Calculated properties

- Zr$_8$Pt$_2$CuNi in I4/mmm, #139: PBEsol mean atomic volume 18.9 Å³/atom
- Al$_4$NPAs$_2$ in P$\bar{4}$2m, #111, +2% biaxial strain in (001), no Poisson relaxation: LDA density of states within about 0.2 eV of the Fermi energy 0.039 states/eV per atom
- CdHgZn$_3$Se$_5$ in R3m, #160: rev-vdW-DF2 (remark: doubtful: the gap is so narrow that the bands may be crossed or inverted) computed direct band gap 0.107 eV
- CsRb$_2$InCl$_4$ in P2/m, #10: r2SCAN highest Γ-point phonon frequency of the simulation cell 150.3 cm-1
- NiSi2 in Fm-3m: r2SCAN bulk resistivity at room temperature 11.5 μΩ·cm [lab value: resistivity = 50 μΩ cm (295 K)]
- LuTaO$_4$ (lutetium tantalate) in P2/c, #13, under uniaxial strain of +0.8% in the [010] direction: HSE06 mean atomic volume 12.4 Å³/atom [lab value: unstrained LuTaO4 (P2/c): volume = 11.92 Å³/atom (diffraction)]
- Sc2FeRuIn2 in Amm2: r2SCAN (remark: doubtful: the gap is so narrow that the bands may be inverted) harmonic mean of the directional hole effective masses 0.344 m_e
- Ti$_3$Ni$_2$In in P4/mmm, #123: SOGGA11 mean atomic volume 16.4 Å³/atom
- NbRe$_4$ in I4/mmm, #139: MS-B86bl E$_{form}$ 0.11 eV per atom
- FeAuNi in I4mm: MN15-L density of states within about 0.2 eV of the Fermi energy 0.787 states/eV per atom, mean magnitude of the group velocity on the Fermi surface 3.574 10⁵ m/s, degree of spin polarisation around E$_F$ -67.63 %, largest local spin magnetic moment μ$_{spin}$ 3.241 μB
- W$_3$Mn in Fm$\bar{3}$m, #225: r2SCAN minimum optical phonon frequency ω$_{min}$ at the Γ point (imaginary modes negative) 159.4 cm-1
- Pt$_4$Se$_3$S in I$\bar{4}$2m, #121: optB88-vdW highest Γ-point phonon frequency of the simulation cell 361.8 cm-1, excess enthalpy over a mechanical mixture of P42/mmc PtS and P42/mmc PtSe 16.61 meV/atom
- ZrNbB$_4$ in Pmma, #51, (2+2) SL: SCAN E$_{form}$ -0.86 eV per atom
- CuPbSb in P2$_1$3, #198: mBEEF mean atomic volume 23.1 Å³/atom
- BeCd$_2$ZnS$_4$ in R3m, #160: HISS+SOC computed direct band gap 3.044 eV
- Ag$_4$O$_3$ in I4$_1$/amd, #141: HSE06 computed band-gap energy 0.00 eV
- SrZrPd$_2$ in P4/mmm, #123, under biaxial strain of -1.5% in the (001) plane: HSE06 density of states within about 0.2 eV of the Fermi energy 0.521 states/eV per atom, mean magnitude of the group velocity on the Fermi surface 4.895 10⁵ m/s, ΔE vs. the undeformed cell 5.404 meV/atom, mean in-plane stress (negative in compression) -2.612 GPa
- HfIr$_2$ in Cmmm, #65: HSE06 density of states within about 0.2 eV of the Fermi energy 0.442 states/eV per atom
- CoNiTe$_2$O$_2$ in P4mm, #99, +2.4% biaxial strain in (001), no Poisson relaxation: PBEsol (remark: doubtful) ΔE vs. the undeformed cell 16.80 meV/atom
- LiAl$_2$NbO$_6$ in R3, #146: GW (G0W0 from r2SCAN) computed direct band gap 5.774 eV
- Ga$_4$SeS$_3$ in Cm, #8: SCAN+rVV10 conduction-band effective mass 0.20 m_e
- FrInTe$_2$ in P6$_3$/mmc, #194: r2SCAN conduction-band effective mass 0.31 m_e
- BaAu in P6$_3$/mmc, #194: optB86b-vdW density of states within about 0.2 eV of the Fermi energy 0.624 states/eV per atom, mean magnitude of the group velocity on the Fermi surface 4.261 10⁵ m/s
- HfPd$_6$In in P4/mmm, #123: PET-OMat-S (machine-learned potential) minimum optical phonon frequency ω$_{min}$ at the Γ point (imaginary modes negative) 89.27 cm-1
- Mg$_2$Sn (magnesium stannide) in P6$_3$/mmc, #194, in the unit cell of Mg$_2$Ga: HSE06 computed band-gap energy 0.00 eV [lab value: unstrained Mg2Sn (antifluorite, Fm-3m): band gap = 0.21 eV (298 K)]
- Fe2P-type Pd$_2$Ge: r2SCAN (remark: without LO-TO splitting) top zone-centre optical mode 237 cm-1
- α-tin monosulfide in Pnma, #62, under uniaxial strain of -2.25% in the [010] direction: HSE06 mean atomic volume 25.4 Å³/atom [lab value: unstrained SnS (Pnma): volume = 24.54 Å³/atom (diffraction)]
- Ge$_3$Si$_{11}$ in R3m, #160, under uniaxial strain of +0.8% in the [1$\bar{1}$00] direction: Tersoff (force field) (remark: without LO-TO splitting) top zone-centre optical mode 520 cm-1
- Ir2Rh2Cu in Cm, at 10 GPa: HISS density of states within about 0.2 eV of the Fermi energy 0.683 states/eV per atom
- KCrO$_2$ (potassium chromite) in Cmcm, #63: r2SCAN mean atomic volume 11.9 Å³/atom [lab value: KCrO2 (R-3m): volume = 11.97 Å³/atom (diffraction)]
- B82-Zr$_2$Al in P6$_3$/mmc, #194: PET-MAD-S 1.6 (machine-learned potential) minimum optical phonon frequency ω$_{min}$ at the Γ point (imaginary modes negative) 98.07 cm-1
- ZnAsSe in P$\bar{3}$m1, #164: PET-MAD-S 1.6 (machine-learned potential) E$_{form}$ -0.41 eV per atom